YRu2P2 (P4/nmm); GGA-PBEsol; enthalpy of formation -1.01 eV atom⁻¹
NdCuSn3 (I4mm); r2SCAN meta-GGA (remark: not the ground state; doubtful); density of states N(E) averaged over approximately EF ± 0.2 eV 1.017 states/eV per atom; spin polarisation near the Fermi level 68.57 %
pyrite-type GeN2 (Pa-3); G0W0+BSE; binding energy Eb of the lowest-energy direct exciton 0.319 eV; reflectance (589 nm) 19.47 %; RI at 589 nm 2.580
In4AlPSb4 (R3m); PET-OMat-S (machine-learned potential); enthalpy of formation -0.09 eV atom⁻¹
Mg3Nb6O11 (P-3m1), -0.75% isotropic strain within the (10-10) plane; r2SCAN meta-GGA; V/N 11.7 Å3/atom; vs experiment: unstrained Mg3Nb6O11 (P-3m1): volume 11.80 Å³/atom (diffraction)
bcc chromium, +0.5% isotropic strain within the (001) plane; GGA-PBEsol (remark: doubtful: two programs disagree under PBEsol); imaginary refractive index (589 nm) 4.184; imaginary refractive index (193 nm) 1.623
Ca2Cr2O5 (P4/mmm); GGA-PBEsol (remark: not the ground state); polycrystalline transverse sound velocity 3.593 km s⁻¹; θD from elastic constants 532.3 K
FrKMnF5 (Pmmm), +3.6% [001]/[100] shear strain; HSE06 hybrid DFT; magnetic moment 0.00 μB per atom
C6H14N4O6 (P21/c), +4.5% biaxial strain in the (100) plane; rVV10; V/N 8.8 Å3/atom; vs experiment: unstrained C6H14N4O6 (P21/c): volume 9.43 Å³/atom (297 K, diffraction)
Ge2ZrTiO6 (Pm); MS1; harmonic average of the effective mass of holes over crystal directions 1.683 mₑ
Cd2InSbO6 (R3), at the lattice parameters of Mg2InSbO6; r2SCAN meta-GGA; ⟨dNN⟩ 1.977 Å; average Cd-site bond length (6 nearest neighbors) 2.284 Å
AgAuGa2Se4 (I-4), +0.75% [100] uniaxial strain; HSE06 hybrid DFT; calculated direct band gap 0.808 eV; strain energy 0.163 meV per atom; σ (uniaxial, tension positive) 0.292 GPa
RbKHgSb (P-6m2); HSE06 hybrid DFT; density of states N(E) averaged over approximately EF ± 0.2 eV 0.391 states/eV per atom
NbPt5Zn2 (I4/mmm); RPA@r2SCAN; enthalpy of formation -0.65 eV atom⁻¹
Hf3Ta2RuN6 (P3m1); GGA-PBEsol; enthalpy of formation -1.21 eV atom⁻¹
Cu3AuS2 (R32), +4.5% axial strain along [0001] at fixed cross-section; GW (G₀W₀@r2SCAN); calculated direct band gap 1.758 eV